Mg2Pb2SnS5 (R3m) | PET-OMat-S (machine-learned potential) | formation energy from the elements -0.82 eV/atom
Au2Ga4Sc3 (C2/m) | PET-MAD-S 1.6 (machine-learned potential) | formation energy from the elements -0.76 eV/atom
Be4FeSi (F-43m) | HSE06 hybrid DFT | formation energy from the elements -0.02 eV/atom
Ca3OS5 (Imm2) | HSE06 hybrid DFT | formation energy from the elements -1.50 eV/atom
Al6Nb3Pt2W (R3m) | r2SCAN meta-GGA | formation energy from the elements -0.66 eV/atom
Cd3MgSTe5Zn2 (Cm) | DFT (PBEsol) | formation energy from the elements -0.46 eV/atom
Ag3NaS4Zr (P-43m) | r2SCAN meta-GGA | formation energy from the elements -0.91 eV/atom
Ba5Ca (P4/mmm) | DFT (PBEsol) | formation energy from the elements 0.01 eV/atom
Y2IrNi (P21/m) | r2SCAN meta-GGA | formation energy from the elements -0.68 eV/atom
X2-yttrium orthosilicate (C2/c) | DFT (PBEsol) | formation energy from the elements -3.49 eV/atom [lab value: formation enthalpy = -2868 kJ/mol (high-temperature drop solution calorimetry)]
CoFe5MnNi5 (Cm) | BEEF-vdW (remark: doubtful: it includes the strain energy of another functional's geometry) | formation energy from the elements 0.02 eV/atom
BGa2P3 (P3m1) | TM (remark: doubtful: it includes the strain energy of another functional's geometry) | formation energy from the elements -0.15 eV/atom
Ca2PtO4 (Pbam) | optB86b-vdW (remark: doubtful: it includes the strain energy of another functional's geometry) | formation energy from the elements -2.25 eV/atom
Ti4Rh2Pt2CuAg3Al4 (I-42m) | r2SCAN meta-GGA | formation energy from the elements -0.60 eV/atom
NbO10Ta3 (Pm) | BLYP | formation energy from the elements -2.99 eV/atom
PtAu4Cu5 (P4/mmm) | r2SCAN meta-GGA | formation energy from the elements -0.09 eV/atom
Sc4HfN4 (R-3m) | MACE-MPA-0 (machine-learned potential) | formation energy from the elements -1.76 eV/atom
GeSbTe3 (R3m) | r2SCAN+rVV10 | formation energy from the elements -0.06 eV/atom
Ba5Ca2Sr3Zn2 (Imm2) | DFT-LDA | formation energy from the elements 0.00 eV/atom
CN4Zr5 (Immm) | DFT (PBEsol) | formation energy from the elements -1.76 eV/atom
B2Ga2InSb5 (R3m) | HSE06 hybrid DFT (remark: doubtful: it includes the strain energy of another functional's geometry) | formation energy from the elements 0.21 eV/atom
H-type lanthanum disilicate | DFT-LDA (remark: doubtful: it includes the strain energy of another functional's geometry) | formation energy from the elements -3.57 eV/atom
Rh5RuY6 (Cmmm) | DFT (PBEsol) | formation energy from the elements -0.72 eV/atom
Cu3Ag3Sn2Sb2 (Pm) | vdW-DF2 | formation energy from the elements 0.14 eV/atom
pyrochlore lead pyrotantalate (Fd-3m) | HSE06 hybrid DFT | formation energy from the elements -2.32 eV/atom
Ta2Mo4B3C (Amm2) | r2SCAN meta-GGA | formation energy from the elements -0.29 eV/atom
AlC2V4Zn (P-6m2) | DFT-LDA (remark: doubtful: it includes the strain energy of another functional's geometry) | formation energy from the elements -0.50 eV/atom
MgRhSi2 (Cmcm) | DFT (PBEsol) | formation energy from the elements -0.57 eV/atom
Al2BaIn2SrTe8 (P422) | r2SCAN meta-GGA | formation energy from the elements -1.00 eV/atom
Ni5Co5Cu (Cm) | DFT (PBEsol) | formation energy from the elements 0.03 eV/atom
Fe3Mn3Sn2 (Pm) | PET-OMat-S (machine-learned potential) | formation energy from the elements 0.06 eV/atom
Co4PdSc5 (P4/mmm) | DFT (PBEsol) | formation energy from the elements -0.47 eV/atom